{"formula": "orthorhombic S2Sn", "sg": "Pna2_1", "xc": "TASK", "theoretical Eg [eV]": 3.0, "measured": "S2Sn (hexagonal, P-3m1): band gap 2.3 eV"}
{"formula": "cubic OY4", "sg": "Pm-3m", "case": "on the lattice of La4O", "xc": "DFT-PBEsol", "theoretical Eg [eV]": 0.0}
{"formula": "tetragonal Ba3Cu2O5S2Sc2", "sg": "I4/mmm", "case": "-0.75% uniaxial strain along [001]", "xc": "r2SCAN50", "theoretical Eg [eV]": 5.9, "measured": "unstrained Ba3Cu2O5S2Sc2 (I4/mmm): band gap 3.27 eV (powder, diffuse reflectance)"}
{"formula": "orthorhombic AuLaS2", "sg": "Pnnm", "xc": "DFT-HSE06", "theoretical Eg [eV]": 2.4}